Task: estimate the DFT-r2SCAN result for InGeSb [Cm, no. 8].
Answer: atomic volume 24.9 Å³/atom

Q: What does PET-OMat-S (machine-learned potential) give for Cd$_3$ZnSTe$_3$ [R3m, no. 160]?
A: The formation enthalpy is -0.48 eV/atom.

Task: estimate the DFT-HSE06 result for U$_2$BiN$_2$ [I4/mmm, no. 139] (+2.4% biaxial strain in the (001) plane, other dimensions held).
Answer: net spin moment 0.71 μ_B/atom

Q: What does DFT (LDA) give for TiVSn2S8 [P-3m1]?
A: The net spin moment is 0.08 μ_B/atom.

Q: What does PET-OMat-S+D3(BJ) (machine-learned potential) give for SbS [P-3m1] (+1% biaxial strain in the (0001) plane)?
A: The strain energy is 1.193 meV per atom and the ⟨σ$_∥$⟩ (tension positive) is 0.755 GPa.

Task: estimate the MS-PBEl result for MgB$_4$ [Pnma, no. 62] (+2.4% biaxial strain in the (001) plane).
Answer: atomic volume 9.3 Å³/atom
As measured, unstrained MgB4 (Pnma) has a volume of 9.04 Å³/atom (diffraction).

Q: What does DFT-PBEsol give for Cd$_2$HgZn$_2$Te$_5$ [R3m, no. 160] (R3m order with 10% unlike pairs)?
A: The atomic volume is 31.8 Å³/atom.

Task: estimate the DFT (LDA) result for TiVSnS$_6$ [R3, no. 146].
Answer: computed band gap 0.00 eV